DFT results

| Crystal | Symmetry | Case | Theory | Remark | Result | experiment |
|---|---|---|---|---|---|---|
| ordered In0.5Al1.5Ru | P4/mmm, No. 123 | - | DFT (LDA) | - | volume 14.8 Å³/atom | - |
| potassium | Im-3m, No. 229 | +2% biaxial strain in the (001) plane, other dimensions held | DFT-r2SCAN | - | basal-plane resistivity scaling figure of merit (ρ_0λ) 23.51 10⁻¹⁶ Ω m²; ρλ product along [001] 23.62 10⁻¹⁶ Ω m²; strain energy per atom 1.432 meV atom⁻¹; mean in-plane stress σ_∥ (positive = tensile) 0.137 GPa | - |
| ordered Ga0.6Al0.4P0.4Sb0.6 | R3m, No. 160 | - | OFR2 | doubtful: it includes the strain energy of another functional's geometry | E_f -0.26 eV atom⁻¹ | - |
| Hf4AlB2Te | P-6m2, No. 187 | on the lattice of Hf4AlC2Te | DFT-r2SCAN | - | D(E) averaged from about 0.2 eV below to about 0.2 eV above E_F 0.443 states/eV per atom | - |
| Ba2CuO2F | R-3m, No. 166 | - | r²SCAN+D3(BJ)-ATM | - | lowest optical-branch frequency at the BZ center (negative for an imaginary mode) 51.01 1/cm; average high-frequency dielectric constant 3.520; direction-averaged n(0) 1.876; refractive index difference n_e − n_o -0.134 | - |
| TaNb | P21/m | - | DFT-PBEsol | - | D(E) averaged from about 0.2 eV below to about 0.2 eV above E_F 1.374 states/eV per atom; average Fermi velocity 4.220 10⁵ m/s; G_VRH 54.37 GPa; aggregate Young's modulus Y (VRH) 149.3 GPa; isotropically averaged Drude plasma energy 7.908 eV; product of resistivity and electron mean free path, averaged over directions 4.700 10⁻¹⁶ Ω m² | - |
| RbAgTe | P4/nmm, No. 129 | - | DFT-r2SCAN | - | E_f -0.73 eV atom⁻¹ | - |
| BaAg2Ga | R-3m, No. 166 | - | DFT-r2SCAN | - | density 6.609 g cm⁻³; average distance from each atom to its closest neighbor 2.875 Å; lattice parameter a 4.621 Å; lattice parameter c 17.24 Å; average of the 6 shortest interatomic distances from the Ag site 2.778 Å | - |
| ordered PbS0.5Se0.25Te0.25 | I-4m2, No. 119 | at 1 GPa | DFT-PBEsol | - | volume 27.9 Å³/atom | - |
| BaSrZnGe | R3m | - | DFT-HSE06 | - | D(E) averaged from about 0.2 eV below to about 0.2 eV above E_F 0.324 states/eV per atom; average Fermi velocity 2.614 10⁵ m/s | - |
| B2 RhAl | Pm-3m | -2% biaxial strain in the (110) plane | rev-vdW-DF2 | - | volume 13.1 Å³/atom | - |
| Rh2LiSi2 | P4/mbm, No. 127 | - | r²SCAN+rVV10 | - | D(E) averaged from about 0.2 eV below to about 0.2 eV above E_F 0.213 states/eV per atom | - |
| MgYNiCu | F-43m, No. 216 | - | DFT-PBEsol | - | E_f -0.20 eV atom⁻¹ | - |
| La2AsO2 | I4/mmm, No. 139 | - | r²SCAN+SOC | - | D(E) averaged from about 0.2 eV below to about 0.2 eV above E_F 0.208 states/eV per atom | - |
| InAlPSb | P2221 | - | DFT-PBEsol | - | E_f -0.18 eV atom⁻¹ | - |
| BaAl2Se2Te2 | Cccm | +2% uniaxial strain along [100], other dimensions held | DFT-PBEsol | - | calculated minimum vertical band gap 2.476 eV | - |
| NaCaInF6 | P3, No. 143 | - | vdW-DF-cx | - | CBM effective mass 0.60 m₀ | - |
| Zr6PtSb2 | P-62m | - | r²SCAN+SOC | - | calculated band gap 0.00 eV | - |
| ZrTaZn4 | F-43m, No. 216 | - | DFT-r2SCAN | - | volume 15.5 Å³/atom | - |
| LaPdGe2Si | I4mm, No. 107 | - | DFT-r2SCAN | - | lattice parameter a 4.479 Å; lattice parameter c 9.753 Å; density 7.105 g cm⁻³; average distance from each atom to its closest neighbor 2.609 Å | - |
| Ba4SnGe3O12 | P1 | - | DFT-r2SCAN | - | hole effective mass (harmonic mean over directions) 3.094 m₀; highest Γ-point phonon frequency of the simulation cell 805.0 1/cm; mixing energy relative to BaGeO3 and BaSnO3 in the P212121 structure 15.59 meV atom⁻¹ | - |
| MgZnCdBeSe4 | I-4, No. 82 | - | DFT-r2SCAN | - | lowest optical-branch frequency at the BZ center (negative for an imaginary mode) 66.22 1/cm | - |
| Te3SeO8 | C2, No. 5 | - | DFT-r2SCAN | - | density 5.498 g cm⁻³; average distance from each atom to its closest neighbor 1.833 Å; lattice parameter a 6.786 Å; unit cell dimension b 6.933 Å; lattice parameter c 7.572 Å; conventional-cell β 90.73 degrees | - |
| ordered Sc0.5In0.25Al0.25N | P2/m, No. 10 | +3.6% uniaxial strain along [100] | DFT-r2SCAN | - | maximum first-shell bond length around indium 2.332 Å; avg. transverse strain ε_T -0.779 % | - |
| ordered Hg0.5Zn0.5Se0.5Te0.5 | R3m, No. 160 | - | B3LYP+SOC | - | volume 30.7 Å³/atom | - |
| Y6Pd2LiAg3 | I4mm, No. 107 | - | DFT-HSE06 | - | D(E) averaged from about 0.4 eV below to about 0.4 eV above E_F 0.588 states/eV per atom | - |
| Ba2RuAlO6 | Fm-3m, No. 225 | - | DFT (LDA) | not the ground state; doubtful: it includes the strain energy of another functional's geometry | E_f -2.62 eV atom⁻¹ | - |
| Nb2TiMo | Cmm2, No. 35 | on the lattice of Nb2WMo | DFT-PBEsol | - | λ_e-ph 1.193; electron mean free path at 300 K 2.154 nm | unstrained Nb2TiMo (alloy, Im-3m): electron–phonon coupling constant = 0.55 (by McMillan's formula, McMillan formula from Tc and Debye temperature) |
| scheelite-type scandium vanadate | - | -0.75% biaxial strain in the (001) plane | r²SCANh | - | calculated band gap 3.75 eV | unstrained ScVO4 (I41/amd): optical gap = 3.49 eV (77 K, lowest band of the luminescence excitation spectrum) |
| Sb2Ge2O7 | C2/m | at 12 GPa | DFT-r2SCAN | - | lattice parameter a 7.133 Å; unit cell dimension b 7.252 Å; lattice parameter c 4.904 Å; density 6.593 g cm⁻³; average distance from each atom to its closest neighbor 1.817 Å; average of the 6 shortest interatomic distances from the Sb site 2.229 Å | - |
| delafossite silver aluminate | R-3m, No. 166 | +4.5% shear strain between [0001] and [11-20] | DFT-r2SCAN | without LO-TO splitting | highest-frequency Γ mode without LO–TO splitting 711 1/cm | unstrained AgAlO2 (3-layer polytype, R-3m): highest zone-centre phonon = 711 cm⁻¹ (powder, Raman) |
| delafossite InCuO2 | - | - | evGW0@r²SCAN | - | calculated band gap 1.79 eV | - |